{"formula": "Zr6C2N3O", "sg": "C2/m", "xc": "DFT-HSE06", "cell volume per atom [Å³ per atom]": 12}
{"formula": "Mg₂Ra₂SbPH₂", "sg": "Pm, monoclinic", "xc": "DFT-PBEsol", "cell volume per atom [Å³ per atom]": 24}
{"formula": "Sc3Ir2Cu", "sg": "P2/m", "xc": "DFT-PBEsol", "cell volume per atom [Å³ per atom]": 16}
{"formula": "CsBr2", "sg": "C2/m", "xc": "CAM-B3LYP", "cell volume per atom [Å³ per atom]": 50}
{"formula": "Sc₄SbTe₃", "sg": "I4/mmm, tetragonal", "xc": "DFT-r2SCAN", "cell volume per atom [Å³ per atom]": 26}
{"formula": "A15 SnTa₃", "xc": "r2SCAN-L", "cell volume per atom [Å³ per atom]": 19, "experimental value": "volume 18.36 Å³/atom (diffraction)"}
{"formula": "PtTaSi", "sg": "Pnma, orthorhombic", "xc": "r2SCAN+SOC", "cell volume per atom [Å³ per atom]": 15}
{"formula": "Ni₄Pt₄Mn₃", "sg": "Immm, orthorhombic", "xc": "DFT-PBEsol", "cell volume per atom [Å³ per atom]": 13}
{"formula": "PbZnPt₃Sb", "sg": "Amm2, orthorhombic", "xc": "DFT-r2SCAN", "cell volume per atom [Å³ per atom]": 20}
{"formula": "KO3I", "sg": "P21/m", "xc": "DFT-PBEsol", "cell volume per atom [Å³ per atom]": 19, "experimental value": "KO3I (P1): volume 17.78 Å³/atom (diffraction)"}
{"formula": "GaMg₂", "sg": "P6₃/mmc, hexagonal", "xc": "vdW-DF2", "cell volume per atom [Å³ per atom]": 22, "experimental value": "GaMg2 (P-62c): volume 20.15 Å³/atom (diffraction)"}
{"formula": "SnBe₂SiSb₂As₂", "sg": "P1, triclinic", "xc": "PET-MAD-S 1.6 (machine-learned potential)", "cell volume per atom [Å³ per atom]": 23}
{"formula": "ZnHg₄CdS₆", "sg": "Cm, monoclinic", "xc": "DFT-r2SCAN", "cell volume per atom [Å³ per atom]": 25}
{"formula": "Al₆Cu₄PtIrCo₄", "sg": "Fmm2, orthorhombic", "xc": "PET-OMat-S (machine-learned potential)", "cell volume per atom [Å³ per atom]": 13}
{"formula": "RhIrRuZr", "sg": "Pmmm, orthorhombic", "xc": "DFT-PBEsol", "cell volume per atom [Å³ per atom]": 15}
{"formula": "Al₈GaInAs₈Sb₂", "sg": "C2, monoclinic", "xc": "PET-OMAD-S (machine-learned potential)", "cell volume per atom [Å³ per atom]": 24}
{"formula": "GaTaO₄ (gallium tantalate)", "sg": "Pna2₁, orthorhombic", "xc": "PET-MAD-S 1.6 (machine-learned potential)", "cell volume per atom [Å³ per atom]": 11}
{"formula": "Ru₄MoTi₅", "sg": "P4/mmm, tetragonal", "xc": "DFT-r2SCAN", "cell volume per atom [Å³ per atom]": 15}
{"formula": "PtS₂ (platinum disulfide)", "sg": "P6₃mc, hexagonal", "xc": "rev-vdW-DF2", "cell volume per atom [Å³ per atom]": 19, "experimental value": "PtS2 (P-3m1): volume 18.26 Å³/atom (diffraction)"}
{"formula": "SnNiPt₅Pd", "sg": "Pmmm, orthorhombic", "xc": "DFT-PBEsol", "cell volume per atom [Å³ per atom]": 15}
{"formula": "PbHfMg₂", "sg": "P4/mmm, tetragonal", "xc": "PET-MAD-S 1.6 (machine-learned potential)", "cell volume per atom [Å³ per atom]": 22}
{"formula": "Rh₃IrHf₄As₄", "sg": "P-43m, cubic", "xc": "PET-OMat-S+D3(BJ) (machine-learned potential)", "cell volume per atom [Å³ per atom]": 18}
{"formula": "Tl₃Rb₃Cl₂Br₄", "sg": "Cm, monoclinic", "xc": "DFT-HSE06", "cell volume per atom [Å³ per atom]": 39}
{"formula": "AgAlS₂ (silver aluminium sulfide)", "sg": "Fdd2, orthorhombic", "xc": "DFT-HSE06", "cell volume per atom [Å³ per atom]": 21, "experimental value": "AgAlS2 (P3m1): volume 18.14 Å³/atom (diffraction)"}